Calculated properties

trigonal MgCdZn2S4(11-20) surface (P3m1), d_slab = 3.9 Å by r2SCAN -> calculated minimum direct band gap 3.371 eV
orthorhombic Ge2N2O(010) surface (Cmc21), d_slab = 8.8 Å by HSE06@PBE -> calculated minimum direct band gap 2.776 eV
alpha-bismuth(III) selenide, isolated sheet, 2 ML by HSE06@PBE -> calculated minimum direct band gap 0.867 eV; vs lab value: Bi2Se3 (tetradymite-type, 6 quintuple layers, R-3m): optical gap 0.5 eV (few layers, film, 6 layers, optical absorption)
ZnPS3 (C2/m) by r2SCAN+rVV10 -> calculated minimum direct band gap 2.791 eV
BiSb3SeTe5 (Cm), sheet, 2 layers by r2SCAN+rVV10 -> calculated minimum direct band gap 0.496 eV
3R-molybdenum ditelluride, isolated sheet, 2 ML by HSE06@PBE -> calculated minimum direct band gap 1.523 eV; vs lab value: MoTe2 (P63/mmc): smallest direct gap 1.06 eV (roughly, as the A exciton's energy, at an unstated temperature, by spectroscopic ellipsometry, on exfoliated multilayer flakes)
MgPbSSe (R3m), (11-20) surface, 6.1 Å film by HSE06 -> calculated minimum direct band gap 1.447 eV
cotunnite-type strontium hydride (Pnma) by PBEsol -> calculated minimum direct band gap 3.677 eV